formula & space group & case & functional & remark & result & experiment \\
\hline
W4S3Se3Te2 & P3m1 & Sb substituting for Te (site 1 of 2), 1 in 6 & r2SCAN+D3(BJ) & doubtful: the moment doesn't fit the electron count, so bands are partly filled on this k-mesh & total spin moment ms of the cell 0.500 μ_B; maximum local spin moment 0.081 μ_B & - \\
monoclinic TiGe2O6 & C2, no. 5 & (001) slab, 17.6 Å thick & revTPSS & - & CBM depth below vacuum 4.02 eV & - \\
monoclinic NiTi & - & (010) slab, 8.0 Å thick & r2SCAN+rVV10 & - & DOS near EF (about ±0.2 eV) 0.983 states/eV per atom & - \\
cubic intermetallic ScTaFe2 & Fm-3m, no. 225 & (110) slab, 4.3 Å thick & r2SCAN & doubtful & DOS near EF (about ±0.2 eV) 1.358 states/eV per atom & - \\
monoclinic Ge3Si3N8 & C2, no. 5 & neutral N-site vacancy (site 4 of 4), 28-atom supercell & r2SCAN & - & total spin moment ms of the cell 1 μ_B; maximum local spin moment 0.212 μ_B & - \\
orthorhombic silver indium sulfide & - & (110) slab, 10.6 Å thick & HSE06@PBE & - & theoretical minimum direct energy gap 1.821 eV & bulk AgInS2 (Pna21): band gap = 1.98 eV (300 K, polarized electroreflectance) \\
orthorhombic BaZnF4 (barium zinc fluoride) & Cmc21, no. 36 & (010) slab, 21.8 Å thick & B3LYP & - & theoretical minimum direct energy gap 7.263 eV & - \\
monoclinic indium aluminum gallium nitride In3Al2GaN6 & Cm, no. 8 & - & r2SCAN & - & theoretical width of the largest electronic gap close to EF 1.041 eV; theoretical HOMO-LUMO energy gap ΔEHL 1.041 eV & - \\
ScInAl2O6 & R3 & W substituting for Sc, 1 in 4 & PBE & - & ΔE_sub 7.14 eV & - \\
zinc-blende iron mononitride & - & (110) slab, 22.1 Å thick & RPBE & doubtful & theoretical energy band gap 0.00 eV & - \\
monoclinic Hf3ZrS5Se3 & Cm, no. 8 & vanadium substituting for Hf (next to 4 S and 2 Se), substituted fraction x = 1/6 & PBE+D3(BJ) & - & ΔE_sub 2.75 eV & - \\
rhombohedral indium gallium aluminum arsenide In2GaAlAs4 & R3m, no. 160 & neutral In-site vacancy (site 2 of 2), 32-atom cell, μi = μi(pure element) & PBE & doubtful: it includes the strain energy of another functional's geometry & ΔEf 2.32 eV & - \\